Formula & Symmetry & Case & Functional & Remark & Result & observed \\
\hline
AlNO4 & P21 & - & PBEsol & - & length of lattice vector a 4.441 Å; b-axis length 7.619 Å; c 4.505 Å; mass per unit volume 2.619 g/cm^3; average nearest-neighbor distance 1.431 Å; conventional-cell β 119.1 ° & - \\
Sc3InN4 & C2/m & (010) surface, 8.0 Å film & PBEsol & - & ionization potential (IP) 3.81 eV & - \\
Hf3P2 & Pnma & - & PBEsol & - & electronic density of states near the Fermi level (within about 0.4 eV) 0.443 states/eV per atom & - \\
ZnTiO3 & Pna21 & (010) surface, 10.2 Å film & PBE & - & CBM depth below vacuum 4.06 eV & - \\
GaAlP2 & P-4m2 & - & PBE & - & volume per atom 20.9 Å3/atom & - \\
ordered In0.5Al1.5O3 & R3 & Mg_In center, 1 in every 4 substituted & PBE & - & length of lattice vector a 4.982 Å; c 13.43 Å; mean distance between the dopant and its 6 nearest neighbours 2.126 Å; relative variation of the volume per atom -1.175 % & - \\
delta-tungsten mononitride & - & Mn_W center, 1 in every 18 substituted & PBE & - & length of lattice vector a 2.869 Å; c 2.888 Å; mean distance between the dopant and its 6 nearest neighbours 2.242 Å; relative variation of the volume per atom -0.446 % & - \\
manganese thiochromite (MnCr2S4) & I41/amd & - & PBE & - & largest on-site spin moment 4.044 μB & MnCr2S4 (Fd-3m): ordered moment 4.7 μB (powder, for Mn, 4.2 K, neutron diffraction) \\
ordered Zr0.5Ti0.5N & P4/mmm & Hf_Zr center, Hf doping level: 12.5% & PBEsol & - & length of lattice vector a 3.117 Å; c 4.396 Å; mean distance between the dopant and its 6 nearest neighbours 2.179 Å; relative variation of the volume per atom -0.301 % & - \\
manganese monogermanide (MnGe) & P213 & - & rSCAN & - & theoretical E_g 0.00 eV & band gap 0 eV (a metal, no gap) \\
HfZrAs4 & Pmn21 & (100) surface, 7.3 Å film & LDA & - & average nearest-neighbor distance 2.617 Å; separation of the film's two opposite outermost atomic planes 6.051 Å; minimum interatomic distance 2.525 Å & - \\
Fe2Co & Fmmm & - & PBE & doubtful & electronic density of states near the Fermi level (within about 0.2 eV) 0.665 states/eV per atom & - \\
FeCo(1 1 0) surface & Pm-3m & t_film = 9.9 Å & PBEsol & - & average nearest-neighbor distance 2.385 Å; separation of the film's two opposite outermost atomic planes 7.977 Å; minimum interatomic distance 2.326 Å & - \\
ordered Sb2S1.5Se1.5 & Pmc21 & sheet, 1L & PBE+D3(BJ) & - & E_form -0.18 eV/atom & - \\
galena (lead(II) sulfide) & Fm-3m & - & HSE06 & - & theoretical E_g 0.94 eV & band gap 0.4 eV (bulk) \\
2H-VTe2 & P63/mmc & - & rev-vdW-DF2 & - & E_form -0.30 eV/atom & - \\
Zr2CN & R-3m & B_C center, B doping level: 14.3% & optB88-vdW & - & electronic density of states near the Fermi level (within about 0.4 eV) 0.257 states/eV per atom & - \\
TiSiO4 & P2/c & (001) surface, 4.5 Å film & PBE & doubtful: it includes the strain energy of another functional's geometry & E_surf 1.09 J m-2 & - \\
Ge2Si(1 0 0) surface & Imma & 4.0-Å-thick slab passivated with hydrogen & HSE06@PBE & - & ionization potential (IP) 5.33 eV & - \\
Si4GeC3 & P-43m & N_C center, N doping level: 16.7% & PBE+D3 & - & electronic density of states near the Fermi level (within about 0.4 eV) 0.075 states/eV per atom & - \\
Cd2Zn2Se3S & Fmm2 & - & Stillinger-Weber (force field) & - & Voigt–Reuss–Hill shear modulus 32.67 GPa; aggregate Young's modulus Y (VRH) 83.90 GPa; Γ-point frequency of the computational cell's topmost phonon branch 415.7 cm^-1; E_mix (ref. CdZnS2 and CdZnSe2, both P-4m2) 3.610 meV per atom & - \\
sinoite (disilicon dinitride oxide) & - & neutral Cu_i center, supercell of 30 atoms & PBE+D3 & - & net spin magnetic moment per cell 1 μB; largest on-site spin moment 0.191 μB & - \\
Sn2CdZnO4 & P4/mmm & - & LDA & - & electronic density of states near the Fermi level (within about 0.4 eV) 0.184 states/eV per atom & - \\
spinel magnesium gallate & Fd-3m & In_Mg center, 1 in every 4 substituted & MACE-MPA-0+D3(BJ) (machine-learned potential) & - & substitution energy E_sub 3.46 eV & - \\